First-principles data

When Mg3Ca3N4 (P2/m, #10) is calculated with DFT-PBE, the shear modulus (Hill average) is 40.10 GPa, the Young's modulus (Hill average) is 102.2 GPa, the Poisson's ratio (Hill average) is 0.274, the longitudinal speed of sound in a polycrystal is 7.098 km/s and the transverse speed of sound in a polycrystal is 3.958 km/s.
We ran PET-MAD-S 1.6+D3(BJ) (machine-learned potential) on ordered Sc0.8Ga0.2N (R3m, #160) and found that its shear modulus (Hill average) is 50.07 GPa, its Young's modulus (Hill average) is 134.9 GPa, its elastic constant C11 is 236.2 GPa, its elastic constant C12 is 107.2 GPa, its elastic constant C13 is 93.84 GPa and its elastic constant C33 is 264.6 GPa.
We ran PBE+SOC on wurtzite cadmium telluride (P63mc, #186) and found that its shear modulus (Hill average) is 12.82 GPa, its Young's modulus (Hill average) is 34.24 GPa, its elastic constant C11 is 52.72 GPa, its elastic constant C12 is 28.02 GPa, its elastic constant C13 is 22.17 GPa and its elastic constant C33 is 61.16 GPa. Experimentally, CdTe (F-43m) has a shear modulus of 14.2 GPa and a Young's modulus of 38.4 GPa.
When ordered Ba0.5Sr0.5F2 (Fd-3m, #227) is calculated with SevenNet-0+D3(BJ) (machine-learned potential), the shear modulus (Hill average) is 23.70 GPa, the Young's modulus (Hill average) is 62.92 GPa, the highest zone-centre vibration of the computed cell is 322.0 cm⁻¹, the energy relative to the R-3m order is 0.563 meV/atom, the Poisson's ratio (Hill average) is 0.327 and the longitudinal speed of sound in a polycrystal is 4.533 km/s.
When CaBa2As2 (Cmc21, #36) is calculated with MACE-MPA-0 (machine-learned potential), the shear modulus (Hill average) is 14.12 GPa, the Young's modulus (Hill average) is 36.42 GPa, the Poisson's ratio (Hill average) is 0.289, the longitudinal speed of sound in a polycrystal is 3.368 km/s, the transverse speed of sound in a polycrystal is 1.834 km/s and the elastic Debye temperature is 183.2 K.
We ran SevenNet-0 (machine-learned potential) on In5P3As2 (I-4m2) and found that its shear modulus (Hill average) is 24.55 GPa, its Young's modulus (Hill average) is 63.73 GPa, its elastic constant C11 is 90.00 GPa, its elastic constant C12 is 33.45 GPa, its elastic constant C13 is 38.38 GPa and its elastic constant C33 is 73.36 GPa.
We ran PET-MAD-S 1.6 (machine-learned potential) on ordered AlAs0.25Sb0.75 (P3m1, #156) and found that its shear modulus (Hill average) is 29.70 GPa, its Young's modulus (Hill average) is 75.52 GPa, its elastic constant C11 is 97.09 GPa, its elastic constant C12 is 37.72 GPa, its elastic constant C13 is 27.40 GPa and its elastic constant C33 is 116.8 GPa.
We ran EAM (force field) on Ag3Co (Pmmm, #47) and found that its shear modulus (Hill average) is 42.73 GPa, its Young's modulus (Hill average) is 114.8 GPa, its Poisson's ratio (Hill average) is 0.344, its longitudinal speed of sound in a polycrystal is 4.205 km/s, its transverse speed of sound in a polycrystal is 2.052 km/s and its elastic Debye temperature is 274.4 K.
When VZrGe4 (F222, #22) is calculated with SevenNet-0 (machine-learned potential), the shear modulus (Hill average) is 40.59 GPa and the Young's modulus (Hill average) is 109.3 GPa.
When B2 cesium bromide is calculated with WC, the shear modulus (Hill average) is 10.64 GPa, the Young's modulus (Hill average) is 26.47 GPa, the elastic constant C11 is 34.31 GPa, the elastic constant C12 is 8.63 GPa and the elastic constant C44 is 9.39 GPa. In the lab, it shows a shear modulus of 8.6 GPa, a Young's modulus of 22.2 GPa (polycrystal, 300 K, Hill average computed from single-crystal elastic constants), a C11 of 30.63 GPa (CsCl type, single crystal, 298 K, adiabatic), a C12 of 8.4 GPa (single crystal, 293 K, ultrasonic) and a C44 of 7.5 GPa (CsCl type, single crystal, 298 K).
When PbInSr (Pnma, #62) is calculated with MACE-MPA-0 (machine-learned potential), the shear modulus (Hill average) is 10.29 GPa and the Young's modulus (Hill average) is 27.47 GPa.
We ran PW91 on RbGeBr3 (rubidium germanium bromide) (Pm-3m, #221) (at 2 GPa) and found that its shear modulus (Hill average) is 14.67 GPa, its Young's modulus (Hill average) is 38.09 GPa, its elastic constant C11 is 67.79 GPa, its elastic constant C12 is 13.40 GPa and its elastic constant C44 is 9.45 GPa.
We ran PET-OMat-S (machine-learned potential) on HfMo2N3 (P-3m1) and found that its shear modulus (Hill average) is 97.84 GPa, its Young's modulus (Hill average) is 264.0 GPa, its elastic constant C11 is 411.2 GPa, its elastic constant C12 is 212.8 GPa, its elastic constant C13 is 250.2 GPa and its elastic constant C33 is 373.6 GPa.
We ran DFT (LDA) on AuCu3-type lanthanum tristannide and found that its shear modulus (Hill average) is 34.72 GPa, its Young's modulus (Hill average) is 89.12 GPa, its elastic constant C11 is 100.8 GPa, its elastic constant C12 is 52.44 GPa, its elastic constant C44 is 44.28 GPa and its Poisson's ratio (Hill average) is 0.283. Experiment gives it a Young's modulus of 64 GPa (nanoindentation), a C11 of 70.5 GPa (295 K, inelastic neutron scattering), a C12 of 42 GPa (295 K, inelastic neutron scattering) and a C44 of 33.5 GPa (295 K, inelastic neutron scattering).
We ran PET-OMat-S (machine-learned potential) on GaFeCo2 (Fm-3m, #225) and found that its shear modulus (Hill average) is 85.50 GPa, its Young's modulus (Hill average) is 223.4 GPa, its elastic constant C11 is 252.3 GPa, its elastic constant C12 is 162.5 GPa, its elastic constant C44 is 131.4 GPa and its Poisson's ratio (Hill average) is 0.306.
When AlGa2BiP4 (Pm, #6) is calculated with GFN1-xTB (tight binding), the shear modulus (Hill average) is 29.73 GPa, the Young's modulus (Hill average) is 75.98 GPa, the Poisson's ratio (Hill average) is 0.278, the longitudinal speed of sound in a polycrystal is 4.624 km/s, the transverse speed of sound in a polycrystal is 2.564 km/s and the elastic Debye temperature is 299.4 K.